DFT results

crystal, symmetry, system, theory, result, observed
cadmium metastannate, Cm, -, PBEsol, a-axis lattice constant 14.06 Å; unit-cell edge length b 3.220 Å; lattice parameter c 5.544 Å; volumetric mass density 7.388 g/cm³; average nearest-neighbor distance 2.090 Å; conventional-cell β 91.02 deg, "CdSnO3 (perovskite type, Pnma): density 7.615 g/cm³ (X-ray cell volume)"
AgZn2InSe4, Pm, "(001) biaxial strain, ε = -1.2%", LDA, a-axis lattice constant 6.683 Å; unit-cell edge length b 3.998 Å; lattice parameter c 7.120 Å; volumetric mass density 5.843 g/cm³; average nearest-neighbor distance 2.436 Å; minimum distance from In to its nearest neighbors 2.494 Å, -
GeIn2S2Te2, Imm2, -, r²SCAN, a-axis lattice constant 5.563 Å; unit-cell edge length b 5.923 Å; lattice parameter c 11.14 Å; volumetric mass density 5.625 g/cm³; average nearest-neighbor distance 2.592 Å, -
filled skutterudite LaFe4P12, -, -2.4% [111] uniaxial strain, PBE, a-axis lattice constant 7.811 Å; volumetric mass density 5.118 g/cm³; average nearest-neighbor distance 2.283 Å; minimum distance from P to its nearest neighbors 2.231 Å; longest P–neighbour distance in the first coordination sphere 2.373 Å; average Poisson strain 0.511 %, "unstrained LaFe4P12 (Im-3): a = 7.832 Å (powder), density 5.08 g/cm³ (X-ray density, X-ray diffraction)"
Zn2Ge2AsP3, C2, at a pressure of 4.5 GPa, r²SCAN, a-axis lattice constant 11.95 Å; unit-cell edge length b 5.400 Å; lattice parameter c 5.420 Å; volumetric mass density 4.722 g/cm³; average nearest-neighbor distance 2.315 Å; minimum distance from As to its nearest neighbors 2.385 Å, -
LaAgO2, R-3m, +2% uniaxial strain along [0001], PBEsol, a-axis lattice constant 3.771 Å; lattice parameter c 18.55 Å; volumetric mass density 6.078 g/cm³; average nearest-neighbor distance 2.131 Å; minimum distance from La to its nearest neighbors 2.420 Å; longest La–neighbour distance in the first coordination sphere 2.420 Å, -
Pb4Cd4S7Se, Cm, -, PBEsol, a-axis lattice constant 16.77 Å; unit-cell edge length b 8.758 Å; lattice parameter c 6.162 Å; volumetric mass density 5.803 g/cm³; average nearest-neighbor distance 2.617 Å; conventional-cell β 90.17 deg, -
rhombohedral lanthanum aluminate, -, -, LDA, a-axis lattice constant 5.309 Å; lattice parameter c 12.95 Å; volumetric mass density 6.741 g/cm³; average nearest-neighbor distance 2.002 Å; minimum distance from La to its nearest neighbors 2.483 Å; longest La–neighbour distance in the first coordination sphere 2.827 Å, "a = 5.366, c = 13.109 Å (rhombohedral perovskite, single crystal, 300 K, hexagonal setting, single-crystal XRD), density 6.532 g/cm³ (perovskite, from unit-cell volume)"